Task: estimate the DFT (PBEsol) result for intermetallic YNi₂Cu₄ [#139] (lattice fixed to that of YNi₂Zn₄).
Answer: resistivity from phonons at 300 K (along c) 30.81 μΩ cm, electron-phonon coupling constant λ 0.224 and electrons' mean free path at 300 K 9.449 nm

Q: What does rMS-RPBEl give for Cl2 I1 Rb1 [#166]?
A: The volume is 42.7 Å³ per atom.

Q: What does HSE06 hybrid DFT give for intermetallic Ta₂W₄Mo [#166]?
A: The formation energy is -0.14 eV per atom.

Task: estimate the r2SCAN-L result for intermetallic Rh₄Sn₃Pb₅ [#215].
Answer: formation energy -0.15 eV per atom

Q: What does PET-OMat-S (machine-learned potential) give for Ti5Fe [P4/mmm]?
A: The bulk modulus is 118 GPa.

Q: What does DFT-LDA give for the gallium sulfide Ga₂S₃ [#36]?
A: The volume is 19.3 Å³ per atom.
In the lab, Ga2S3 (Cc) shows a volume of 21.34 Å³/atom (294 K, diffraction).

Task: estimate the HSE06 hybrid DFT result for Ge1 Ni2 Pd2 Si1 [#99].
Answer: calculated band gap 0.00 eV

Q: What does r2SCAN meta-GGA give for intermetallic ScTa₂ [#227]?
A: The density of states within about 0.2 eV of the Fermi level is 2.134 states/eV per atom, the Drude plasma energy (mean over directions) is 4.077 eV and the resistivity times mean free path, ρλ (mean over directions) is 7.884 10⁻¹⁶ Ω m².